Calculations on Mg2ZnO3 (I4/mmm) (at 16 GPa) with PBEsol yield a volume of 8.8 Å³ per atom. With GFN1-xTB (tight binding), we obtain for tetradymite-type Bi2Se2Te a volume of 27.3 Å³ per atom. When it is measured, the volume is 29.43 Å³/atom (diffraction). With HSE06, we obtain for rhombohedral Al4BN5 (R3m) a volume of 9.5 Å³ per atom. With r²SCAN, we obtain for orthorhombic GeNi2Si (Pmc2_1) a volume of 12.6 Å³ per atom. Calculations on monoclinic BiCaSe3 (C2/m) with PBEsol yield a volume of 30.2 Å³ per atom. Calculations on orthorhombic Hg4S3Te (Amm2) with r²SCAN yield a volume of 28.3 Å³ per atom. Calculations on rhombohedral AlGa3InN5 (R3m) (ε_biax = -1.6% in the (0001) plane) with PET-OMat-S (machine-learned potential) yield a volume of 12.0 Å³ per atom. With HSE06+D3(BJ), we obtain for tetragonal BiIn4Sb3 (I4mm) a volume of 27.0 Å³ per atom. Calculations on tetragonal Al2CaMg2 (I4/mmm) with HSE12s yield a volume of 24.2 Å³ per atom. With optB88-vdW, we obtain for Lu3TaN4 (Cmmm) a volume of 12.5 Å³ per atom. With HSE06, we obtain for Sr2Zn4AlGaGe2 (Amm2) a volume of 20.6 Å³ per atom. With PBEsol, we obtain for FrRb2Ag3Bi2 (R-3m) a volume of 34.7 Å³ per atom. Calculations on rhombohedral Ge3S2SeTe3 (R3) with rVV10 yield a volume of 27.0 Å³ per atom. With PBEsol, we obtain for orthorhombic MnO3Sr2 (Immm) (uniaxial strain ∥ [010]: +1%) a volume of 14.3 Å³ per atom. With PET-OMAD-S (machine-learned potential), we obtain for tetragonal GeO2 (I4_1/amd) a volume of 10.5 Å³ per atom. As measured, GeO2 (P42/mnm) has a volume of 9.21 Å³/atom (diffraction). Calculations on tetragonal O5SSc2Sr3 (P4/mmm) with N12 yield a volume of 15.9 Å³ per atom. Calculations on rhombohedral CdMg3SeTe3 (R3m) (pressure: 2 GPa) with LDA yield a volume of 29.7 Å³ per atom. Calculations on rhombohedral AlAs3Ga3P (R3m) (ε_biax = +1.2% in the (11-20) plane) with r²SCAN+rVV10 yield a volume of 22.3 Å³ per atom. Calculations on rhombohedral Ir3O8Ti (R-3) with SOGGA yield a volume of 9.6 Å³ per atom. With PBEsol, we obtain for rhombohedral In2S (R-3m) a volume of 24.3 Å³ per atom. With vdW-DF3-opt2, we obtain for orthorhombic Al2O3S5W2 (Imm2) a volume of 15.2 Å³ per atom. With PET-MAD-S 1.6 (machine-learned potential), we obtain for orthorhombic As3B3Ga2Sb2 (Imm2) (pressure: 16 GPa) a volume of 16.5 Å³ per atom. With r²SCAN, we obtain for Ni2As (Fm-3m) a volume of 13.3 Å³ per atom. Calculations on Ca3Ga2O6 (I4/mmm) (at 3 GPa) with MS-PBEl yield a volume of 12.4 Å³ per atom. Calculations on cubic AgMo6Pt (Pm-3) with PET-OMAD-S (machine-learned potential) yield a volume of 15.3 Å³ per atom. Calculations on orthorhombic InPdRhZn (Cmm2) with optPBE-vdW yield a volume of 15.9 Å³ per atom. Calculations on HfSnGe2O8 (P2/m) with PBEsol yield a volume of 10.9 Å³ per atom. Calculations on rhombohedral Ca2GaO6Pt (R-3) (pressure: 12 GPa) with MACE-MPA-0 (machine-learned potential) yield a volume of 11.0 Å³ per atom. With PBEsol, we obtain for orthorhombic Al4MoPt2W (Pmmm) a volume of 14.8 Å³ per atom. Calculations on TaWGeSi3 (P4mm) (-1.6% biaxial strain in the (100) plane) with PET-MAD-S 1.6 (machine-learned potential) yield a volume of 13.9 Å³ per atom. With r²SCAN, we obtain for Si3CSn2 (Imm2) (-0.75% biaxial strain in the (100) plane) a volume of 20.5 Å³ per atom. With r²SCAN, we obtain for Sn3Ge (P-4m2) a volume of 32.0 Å³ per atom.